Calculated properties

Within hybrid DFT (HSE06), Be4AlC2N (P3m1) is found to have a calculated direct gap E_g^dir of 4.11 eV.
PtTi8Ge16O47 (P1) was studied in hybrid DFT (HSE06), where its magnetic moment equals 0.00 μ_B/atom.
rhombohedral BiAlO3 (R3c) was studied in hybrid DFT (HSE06) (remark: with spin-orbit coupling), where its decomposition energy (negative if stable) equals 80 meV atom⁻¹.
TaMnGa4Al2 (P-4m2) was studied in DFT (r2SCAN), where its shear elastic modulus equals 59 GPa and its E-modulus equals 150 GPa.
Within DFT (r2SCAN), CaY6TcSi8O28 (P1) (remark: the magnetic order is undecided) is found to have a largest site-resolved magnetic moment of 1.76 μB, a net magnetization of 0.06 T and a ferromagnetic stabilization energy relative to the lowest competing magnetic order of 0.0 meV per magnetic atom.
Within DFT (r2SCAN), Ca3MgAl8 (P-4m2) is found to have a density ρ of 2.43 g cm⁻³, a decomposition energy (negative if stable) of 9 meV atom⁻¹, a cohesive energy of 3.32 eV per atom and a density of states at the Fermi level of 0.40 per eV per atom.
Within DFT (r2SCAN), Zn5OS4 (Cmc21) is found to have a formation enthalpy of -1.07 eV per atom.
The (110) face of KSn2I4Br (Cmcm) was studied in DFT (r2SCAN), where its ionization potential (IP) equals 5.66 eV.
Pb2MgSe3 (P21/m) was studied in r2SCAN+rVV10, where its shear elastic modulus equals 30 GPa and its E-modulus equals 76 GPa.
Within DFT (r2SCAN), interstitial H in PrPtSi (I41md) (remark: 4f moments left out) is found to have a binding energy of an extra hydrogen atom to the host lattice of 0.22 eV, a volume change on inserting one H atom of 0.2 Å^3 and a change in the cell's net magnetic moment due to a single hydrogen interstitial of 0.00 μB.
Sc3Hf4Ge6Te (Pmmn) was studied in r2SCAN+rVV10, where its magnetic moment equals 0.00 μ_B/atom.
Within DFT (r2SCAN), Ni13In9 (P-3m1) is found to have a bulk modulus K of 141 GPa.
Within DFT (r2SCAN), Ba24Zr2TaMoO32 (P4/mmm) (remark: the magnetic order is undecided) is found to have a magnetic moment of 0.05 μ_B/atom.
Within DD-r2SCANH with spin-orbit coupling, strontium germanate (SrGeO3) (Pm-3m) is found to have a calculated E_g of 3.05 eV. As measured, SrGeO3 (Pm-3m) has a band gap of 2.7 eV (cubic perovskite).
Ta3WCo12 (Im-3m) was studied in DFT (r2SCAN), where its density ρ equals 12.72 g cm⁻³, its decomposition energy (negative if stable) equals 52 meV atom⁻¹, its cohesive energy equals 5.56 eV per atom and its density of states at the Fermi level equals 0.57 per eV per atom.
SrIn2P2 (P63/mmc) was studied in r2SCAN+rVV10, where its static dielectric constant equals 15.7.
Within DFT (PBEsol), Ru3As2P (Pnma) is found to have a density ρ of 9.32 g cm⁻³, a decomposition energy (negative if stable) of 18 meV atom⁻¹ and a density of states at the Fermi level of 0.67 per eV per atom.
The (101) surface of Be8BCl3F16 (Pmm2) was studied in DFT (r2SCAN), where its surface energy γ equals 0.40 J/m^2.
MgHgTe2 (P-4m2) was studied in the Wannier-Mott model (on r2SCAN's masses and permittivity) (remark: by the Wannier-Mott model), where its calculated E_b of the optical-gap exciton equals 0.02 eV.
Li6HgSi3Te2S8 (C2) was studied in DFT (r2SCAN), where its magnetic moment equals 0.00 μ_B/atom.
MgZnSiO4 (Pnma) was studied in hybrid DFT (HSE06), where its calculated direct gap E_g^dir equals 5.24 eV.
The (101) surface of Ag2BeSiS4 (I-4) was studied in DFT (r2SCAN), where its surface energy γ equals 0.47 J/m^2.
aragonite-type lanthanum borate was studied in DFT (r2SCAN), where its shear elastic modulus equals 52 GPa and its E-modulus equals 135 GPa.
Within RPBE, the (001) face of Li2FeCr3O8 (C2/m) (remark: on (001), nearest to Fe) is found to have a dissociation barrier of adsorbed CO2 (RPBE) of 1.33 eV, a dissociative adsorption barrier of gas-phase CO2 (RPBE) of 1.09 eV, a RPBE energy of CO2 fragments coadsorbed on neighboring sites of 0.72 eV and an E_TS for CO2 dissociation in RPBE of 1.09 eV.
Within DFT (r2SCAN), the neutral Co vacancy in Y2Co3Si6 (P-3m1) (Co-rich) is found to have a formation enthalpy of 2.05 eV.
Within DFT (r2SCAN), interstitial He in Y2Hf3N6 (C2/m) is found to have a binding energy of an extra helium atom to the host lattice of -0.50 eV, a volume change on inserting one He atom of 1.5 Å^3 and a change in the cell's net magnetic moment due to a single helium interstitial of 0.00 μB.
Within DFT (r2SCAN), SnF3 (R-3) is found to have a shear elastic modulus of 8 GPa and an E-modulus of 19 GPa.
The (111) face of BaSrIrTaO6 (F-43m) was studied in DFT (r2SCAN), where its surface energy γ equals 1.56 J/m^2.
Within DFT (r2SCAN), Na7Cu3HgP4 (P1) is found to have a bulk modulus K of 31 GPa.
Within DFT (r2SCAN), V17S32 (R3m) is found to have a shear elastic modulus of 32 GPa and an E-modulus of 76 GPa.
The (11-1) surface of ThHfO4 (P2/c) was studied in r2SCAN+rVV10, where its ionization potential (IP) equals 6.58 eV.
BaCu3O4 (Cmmm) was studied in r2SCAN+U+rVV10, where its shear elastic modulus equals 41 GPa and its E-modulus equals 108 GPa.